According to PET-OMat-S (machine-learned potential), Ba2TiSnO6 [P4/mmm] (+1.5% (001) biaxial strain) has an E_strain of 5.260 meV per atom and a ⟨σ_∥⟩ (tension positive) of 3.927 GPa.
According to r2SCAN, Ag3AsSe3 [R3c] (external pressure of 1.5 GPa) has an atomic volume of 23 A^3/atom. When Ag3AsSe3 (R3c) at ambient pressure is measured, the volume is 23.06 Å³/atom (diffraction).
According to revTPSS, SnSi2O6 [C2] (-0.8% (001) biaxial strain) has a hole conductivity effective mass (directional harmonic mean) of 2.924 m_0, an E_strain of 0.876 meV per atom and a ⟨σ_∥⟩ (tension positive) of -0.448 GPa.
According to PBE, NaGa4 [I4/mmm] has a unit-cell edge length a of 4.283 Å, a unit-cell parameter c of 11.41 Å, a density ρ of 4.790 g cm⁻³ and an average nearest-neighbor distance ⟨d_NN⟩ of 2.732 Å. Experimentally, it has a = 4.23, c = 11.272 Å (diffraction).
At the PBE+D3(BJ) level, InGaS2 [P-6m2] (remark: without LO-TO splitting) shows a top zone-centre optical mode of 332 cm-1.
According to RPBE, Ge3Si3N8 [R3] has a CBM effective mass of 0.34 m_0.
At the CHGNet 0.3.0 (machine-learned potential) level, SnSiO4 [Cmmm] (uniaxially strained by -1.6% along [100]) shows an atomic volume of 10 A^3/atom.
According to PBE, RuNiAl3 [I4mm] (external pressure of 7.5 GPa) has an atomic volume of 13 A^3/atom.
According to PET-OMAD-S+D3(BJ) (machine-learned potential), Al3B3N4As2 [P3m1] (external pressure of 3 GPa) has an atomic volume of 11 A^3/atom.
According to PET-OMat-S (machine-learned potential), CdMnS2 [R3m] (remark: not the ground state) has an atomic volume of 24 A^3/atom.
At the PBE level, Mn3Al [Fm-3m] (remark: not the ground state) shows an atomic volume of 12 A^3/atom.
According to PBE+D3(BJ), ZrSSe [P3m1] (uniaxially strained by -1.2% along [11-20]) has a lowest q = 0 optical phonon frequency ν_opt (minus sign if imaginary) of 114.0 cm-1.
According to r2SCAN, Sn2Ge2SeTe3 [Cm] (uniaxially strained by +0.8% along [001]) has a CBM effective mass of 0.18 m_0.
At the PBE level, NbAs [P6_3/mmc] shows a N(E) within ~0.2 eV of E_F of 0.415 states/eV per atom, a Fermi-surface average of v_F of 3.149 10⁵ m/s, a G_H of 91.86 GPa, a Hill-averaged Young's modulus of 230.9 GPa and a relative energy vs. the I41md polymorph of 56.78 meV per atom.
According to PBE, NaNbS2 [P6_3/mmc] (-0.75% (0001) biaxial strain) has an E_strain of 1.440 meV per atom and a ⟨σ_∥⟩ (tension positive) of -1.483 GPa.
According to PBEsol, YScGaN3 [Imm2] (-3% (001) biaxial strain) has a CBM effective mass of 0.34 m_0.